DFT results

evGW@r2SCAN run on CuNCO (P2_1/m, No. 11), under biaxial strain of +0.75% in the (001) plane finished: calculated smallest direct gap = 5.678 eV
OFR2 run on MnPt2Sn (Fm-3m, No. 225) finished: density of states within about 0.2 eV of the Fermi level = 0.466 states/eV per atom, mean Fermi velocity = 7.232 10⁵ m/s, spin polarisation near the Fermi level = -18.29 %, largest spin moment on one atom = 3.922 μB
DFT (PBEsol) run on LiVRhTl (F-43m, No. 216) (remark: doubtful) finished: static dielectric constant = 60.1
DFT (PBEsol) run on BaIrSiO6 (P312, No. 149), [0001], [11-20] shear strain component = +4.5% (remark: doubtful) finished: energy relative to the unstrained cell = 2.851 meV/atom, shear stress = 1.461 GPa
r2SCAN+D4 run on C4H6N4O3Se2 (P-1) finished: formation energy = -0.14 eV per atom
r2SCAN+D3(BJ) run on Sb4Te3 (R-3m, No. 166), uniaxial strain ∥ [0001]: -1.2% finished: volume = 31.8 Å³ per atom; vs measured: unstrained Sb4Te3 (R-3m): volume 31.50 Å³/atom (293 K, diffraction)
PET-OMat-S (machine-learned potential) run on Na3CaYS4 (P-43m, No. 215) finished: volume = 27.5 Å³ per atom
mBEEF run on La2FeIr4Sn3 (P-4m2, No. 115), constrained to the La2FeIr4Ge3 lattice finished: calculated band gap = 0.00 eV
MACE-MPA-0 (machine-learned potential) run on Ru2PtPdNi4 (Pmm2, No. 25) (remark: without LO-TO splitting) finished: highest zone-center phonon = 210 cm⁻¹
DFT (r2SCAN) run on BaNbP2 (R-3m, No. 166) finished: density = 5.372 g/cm³, mean distance to the nearest neighbour = 2.728 Å, lattice constant a = 3.798 Å, lattice constant c = 21.69 Å, mean distance from the Nb site to its 6 nearest neighbours = 2.597 Å
v2-sregTM run on Sc5SiSe4S (C2/m), -3% biaxial strain in the (001) plane finished: density of states within about 0.4 eV of the Fermi level = 0.230 states/eV per atom
hybrid DFT (HSE06) run on SrAg2GeO4 (I222) finished: calculated band gap = 1.10 eV
DFT (r2SCAN) run on Al4N2AsSb (Pmm2, No. 25), under biaxial strain of -1% in the (100) plane finished: lattice constant b = 7.242 Å, lattice constant c = 5.339 Å
DFT (r2SCAN) run on In3Al4AsBi6 (R3m, No. 160), +1.6% strain along the [0001] axis, no transverse cell relaxation finished: calculated band gap = 0.00 eV
r2SCAN+D3(BJ) run on 1T-TiSe2 (P-3m1, No. 164), uniaxial strain ∥ [1-100]: -0.75% finished: lattice constant a = 3.519 Å, lattice constant c = 6.040 Å, density = 5.252 g/cm³, mean distance to the nearest neighbour = 2.540 Å, shortest distance from Se to its first shell of neighbours = 2.540 Å, longest distance from Se to its first shell of neighbours = 2.546 Å; vs measured: unstrained TiSe2 (1T, P-3m1): a = 3.54, c = 6.01 Å; unstrained TiSe2 (hexagonal, P-3m1): density 5.26 g/cm³
DFT (PBEsol) run on ZrTaGaC (P-3m1, No. 164), P-3m1 site ordering, fraction of unlike pairs = 0% finished: density of states within about 0.4 eV of the Fermi level = 0.346 states/eV per atom